La2Sn3Bi5 (space group Cmmm, No. 65) by DFT (r2SCAN) => mean atomic volume 30.7 Å³ per atom
Bi2Ge2S7 (space group P1, No. 1) by r²SCAN+rVV10 => mean atomic volume 26.8 Å³ per atom
Th3As5S (space group Pmmn, No. 59) by DFT (r2SCAN) => mean atomic volume 23.7 Å³ per atom
zinc metasilicate (space group P4/mbm, No. 127) by r²SCAN+rVV10 => mean atomic volume 13.8 Å³ per atom; vs measured: ZnSiO3 (C2/c): volume 11.05 Å³/atom (diffraction)
gallium monosulfide (space group R-3m, No. 166) by DFT (r2SCAN) => mean atomic volume 22.6 Å³ per atom; vs measured: GaS (P63/mmc): volume 21.57 Å³/atom (diffraction)
Li5TaO5 (space group C2/m, No. 12) by DFT (r2SCAN) => mean atomic volume 9.7 Å³ per atom
Pd2PtAl6 (space group Immm, No. 71) by DFT (r2SCAN) => mean atomic volume 17.1 Å³ per atom
Ge7Si (space group P-43m) by r²SCAN+rVV10 => mean atomic volume 22.2 Å³ per atom
Bi2TiO5 (space group Cmc21, No. 36) by DFT (r2SCAN) => mean atomic volume 15.5 Å³ per atom
Cs8Li4Ga3AlAs8 (space group C2, No. 5) by HSE06+D3 => mean atomic volume 26.8 Å³ per atom
CoIr3 (space group Pm-3m) by DFT (r2SCAN) => mean atomic volume 13.5 Å³ per atom
KMoO3(OH) (space group P43, No. 78) by DFT (r2SCAN) => mean atomic volume 15.1 Å³ per atom
SbF3 (space group Ama2) by r²SCAN+rVV10 => mean atomic volume 15.5 Å³ per atom; vs measured: volume 16.76 Å³/atom (diffraction)
Li2SrAl2O2N2 (space group P42/m, No. 84) by DFT (r2SCAN) => mean atomic volume 11.1 Å³ per atom
pyrochlore Mn2Sc2O7 by DFT (r2SCAN) => mean atomic volume 10.0 Å³ per atom
TaW2MoTcO15 (space group R3c, No. 161) by DFT (r2SCAN) => mean atomic volume 13.3 Å³ per atom
Ca3Lu2Ge5 (space group Cmcm, No. 63) by DFT (r2SCAN) => mean atomic volume 22.9 Å³ per atom
hafnium(III) nitride (space group P63/mmc, No. 194), nonmagnetic calculation by DFT (r2SCAN) => mean atomic volume 11.7 Å³ per atom; vs measured: HfN (Fm-3m): volume 11.53 Å³/atom (diffraction)
MgTa4C5 (space group I4/m, No. 87) by DFT (r2SCAN) => mean atomic volume 11.1 Å³ per atom
ditungsten trinitride (space group P-31m, No. 162) by DFT (r2SCAN) => mean atomic volume 11.3 Å³ per atom
HgTi2S4 (space group P2/m, No. 10) by DFT (r2SCAN) => mean atomic volume 25.4 Å³ per atom
Mg15InSn15BP32 (space group P1) by r²SCANh => mean atomic volume 24.3 Å³ per atom
BaMnO2 (space group P3121, No. 152) by r²SCANh => mean atomic volume 17.2 Å³ per atom
ordered Mg0.5Zn0.5O (space group Pmc21, No. 26) by DFT (r2SCAN) => mean atomic volume 11.8 Å³ per atom